Computed values

Calculations on a neutral interstitial O atom (O(i)) in Zr4N3 (space group #139) (35-atom cell, N-rich growth conditions) with OFR2 (remark: doubtful: it includes the strain energy of another functional's geometry) yield a defect formation energy of -5.16 eV.
With BEEF-vdW, we obtain for Fe6IrPtAl8 (space group I4/mmm) (remark: doubtful: it includes the strain energy of another functional's geometry) an E_f of -0.50 eV atom⁻¹.
Calculations on the ordered In0.2Al0.8P0.4As0.6(010) surface (space group #8) (d_slab = 8.0 Å) with DFT (LDA) yield an ionization potential of 5.57 eV.
With DFT (PBEsol), we obtain for a Mn atom occupying an Ir lattice site (MnIr) in Ca2IrInN (space group #123) (sublattice concentration 1/6) (remark: doubtful) a net spin magnetisation per cell of 1.09 Bohr magnetons.
Calculations on the potassium uranate(001) surface (space group #139) (d_slab = 19.8 Å) with PBEsol+SOC yield an electron affinity of 2.02 eV.
With HISS, we obtain for hexagonal lanthanum oxide (space group #164) a calculated band gap Eg of 5.93 eV. As measured, it has a band gap of 5.4 eV (single crystal, optical absorption edge).
With hybrid DFT (HSE06), we obtain for YBO2Se (space group #36) a calculated band gap Eg of 3.35 eV. Experimentally, it has a band gap of 3.45 eV (optical).
Calculations on a Sb atom occupying a P lattice site (SbP) in copper(I) phosphide (space group #185) (sublattice concentration 1/6) with DFT (r2SCAN) yield a substitution energy of 1.20 eV.
Calculations on a neutral Pt vacancy (site 2 of 4) in VPt4SSe9 (space group P3m1) (45-atom cell, from the pure elements) with r2SCAN+D3(BJ) yield a defect formation energy of 3.61 eV.
Calculations on Ag4Au4Sn (space group #44) with PBEsol+D3(BJ) yield a DOS near EF (about ±0.4 eV) of 0.291 states/eV per atom.
Calculations on the LaYNiCu(010) surface (space group #38) (d_slab = 11.3 Å) with hybrid DFT (HSE06) yield a calculated band gap Eg of 0.00 eV.
Calculations on Sc6Ru3Ir2 (space group #71) with DFT (r2SCAN) yield an average distance d_avg from Ru to the 8 nearest atoms of 2.763 Å.
With DFT (r2SCAN), we obtain for TaTiAl2 (space group #123) a DOS near EF (about ±0.4 eV) of 0.605 states/eV per atom.
Calculations on a (101)-oriented slab of Nb5Ga3 (approx. thickness 11 Å, W instead of the outermost Nb) with HISS yield a calculated band gap Eg of 0.00 eV.
Calculations on a nanosheet of SiBiTe3 (space group #148) (thickness 1 layer) with r2SCAN+D3(BJ) yield an ionization potential of 5.50 eV.
Calculations on the RhCo2Ni(100) surface (space group #139) (d_slab = 3.6 Å) with vdW-DF2 yield a work function of 5.12 eV.